Cd2PbSSe2 in I-4m2, on the lattice of Cd2HgSSe2; DFT-r2SCAN; CBM effective mass 0.28 m_0
hexagonal B₂NAs in P6̄m2, hexagonal, on the lattice of B2NP; vdW-DF-C09; DOS within ~0.2 eV of E_F 0.013 states/eV per atom
PbSiP2 in P3m1, -0.5% biaxial strain in the (0001) plane; DFT (LDA); DOS within ~0.2 eV of E_F 0.091 states/eV per atom
orthorhombic SrCa₃Si₈ in C222, orthorhombic; DFT-PBEsol (remark: doubtful); DOS within ~0.4 eV of E_F 0.275 states/eV per atom
beta-quartz germanium dioxide; revPBE (remark: doubtful); directionally averaged hole effective mass (harmonic mean) 3.323 m_0
monoclinic SnGe₄Si in C2, monoclinic; mBJ (remark: doubtful); directionally averaged hole effective mass (harmonic mean) 0.320 m_0
monoclinic Tl₅Ga₃ in C2/m, monoclinic; DFT (LDA); ΔE_f 0.13 eV per atom
orthorhombic ScPb₂TaO₆ in Amm2, orthorhombic; SevenNet-0+D3(BJ) (machine-learned potential); wavenumber of the lowest-lying optical phonon at the Brillouin zone centre (negative if imaginary) 43.32 cm^-1
tetragonal Sr₂TiSnO₆ in I4/m, tetragonal, +1.2% biaxial strain in the (001) plane; DFT-PBE (remark: doubtful); directionally averaged hole effective mass (harmonic mean) 1.656 m_0
MoFe2Al in Fm-3m; MACE-MPA-0 (machine-learned potential); wavenumber of the lowest-lying optical phonon at the Brillouin zone centre (negative if imaginary) 182.1 cm^-1
tetragonal Ba₂TiSnO₆ in I4/mmm, tetragonal, on the lattice of Sr2TiSnO6; DFT (LDA) (remark: without LO-TO splitting); top zone-centre optical mode 855 cm^-1
tetragonal Ba₂FeNbO₆ (barium iron niobate) in P4/mmm, tetragonal, P4/mmm order with 33% unlike pairs; DFT-PBEsol (remark: not the ground state); lattice parameter along the a axis 3.985 Å; lattice constant c 8.202 Å; ρ 6.622 g/cc; average nearest-neighbor distance 2.132 Å
tetragonal Fe₉Pt₂Co in P4/mmm, tetragonal; DFT-r2SCAN; net spin moment 2.38 μB/atom
rhombohedral ScZnAlO₄ in R3m, rhombohedral, +0.75% biaxial strain in the (0001) plane; DFT-PBE; calculated energy band gap 3.56 eV
rhombohedral InAlO₃ in R3m, rhombohedral; MACE-MPA-0 (machine-learned potential) (remark: without LO-TO splitting); top zone-centre optical mode 620 cm^-1
tetragonal Ba₃Ti₂SnO₉ in P4/mmm, tetragonal, +1.6% biaxial strain in the (100) plane; DFT-PBE; lattice constant c 12.39 Å; ρ 6.168 g/cc; average nearest-neighbor distance 2.191 Å; d_min(Ba–first shell) 2.849 Å; maximum first-shell bond length around barium 2.996 Å; (100) out-of-plane strain -1.051 %
RbMg4ScAs4 in P2/m; MACE-MPA-0 (machine-learned potential); ΔE_f -0.65 eV per atom
monoclinic MgP₂TiSe₆ in C2, monoclinic; r2SCAN+D3(BJ) (remark: not the ground state); net spin moment 0.19 μB/atom
wurtzite GaN in P63mc, -2% uniaxial strain along [1-100]; DFT-PBEsol; volume 11.2 Å^3/atom [experiment: unstrained GaN (P63mc): volume = 11.52 Å³/atom (diffraction)]
orthorhombic VPtNi in Imm2, orthorhombic, +2% uniaxial strain along [100]; DFT (LDA); DOS within ~0.2 eV of E_F 0.831 states/eV per atom; mean Fermi velocity ⟨v_F⟩ 3.353 10⁵ m/s
rhombohedral Li₄CoCuIn₂ in R3m, rhombohedral, +0.75% biaxial strain in the (11-20) plane; DFT-PBEsol; DOS within ~0.2 eV of E_F 0.530 states/eV per atom; spin polarization P close to the Fermi level -15.97 %; maximum spin magnetic moment on a single atom 0.305 μ_B; elastic strain energy 0.616 meV/atom; avg. in-plane stress (+ = tension) 0.903 GPa
orthorhombic SnWO₅ in Pmn2₁, orthorhombic, -1.5% biaxial strain in the (010) plane; DFT-r2SCAN; maximum first-shell bond length around tin 2.034 Å; (010) out-of-plane strain 0.567 %
trigonal GaAlAs₂ in P3m1, trigonal, -1% biaxial strain in the (0001) plane; GFN1-xTB (tight binding); volume 22.5 Å^3/atom
trigonal MgZnO₂ in P3m1, trigonal, at 2.5 GPa; HSE06@PBE; calculated energy band gap 3.66 eV [experiment: Mg0.5Zn0.5O (alloy): band gap = 4.5 eV (film)]
rhombohedral LaAl₂BiO₆ in R32, rhombohedral; DFT-PBEsol; directionally averaged hole effective mass (harmonic mean) 1.748 m_0
rhombohedral MoF₃ (molybdenum trifluoride) in R3̄c, rhombohedral; DFT-PBEsol; maximum spin magnetic moment on a single atom 2.368 μ_B [experiment: ordered moment = 3 μB (rhombohedral VF3 type, for Mo, approximate, neutron diffraction)]
rutile titanium dioxide; HSE03; calculated energy band gap 3.03 eV [experiment: band gap = 3.0 eV (rutile, direct)]
monoclinic Hf₄SSe₇ in Cm, monoclinic, -1.2% biaxial strain in the (100) plane; rev-vdW-DF2 (remark: doubtful: the gap is so narrow that the bands may be crossed or inverted); calculated energy band gap 0.14 eV
CrTe2, sheet, +1% uniaxial strain in its plane, at right angles to a shortest lattice vector; DFT-PBE; net spin moment 0.80 μB/atom
orthorhombic CoWP in Pnma, orthorhombic, -0.5% biaxial strain in the (001) plane; DFT-PBE; maximum first-shell bond length around phosphorus 2.617 Å; (001) out-of-plane strain 0.416 %
trigonal Pb₂CGe in P3m1, trigonal, at 4 GPa; DFT (LDA); DOS within ~0.4 eV of E_F 0.367 states/eV per atom
NaLiSe2 in P63/mmc; DFT-PBEsol; calculated E_g (direct) 0.477 eV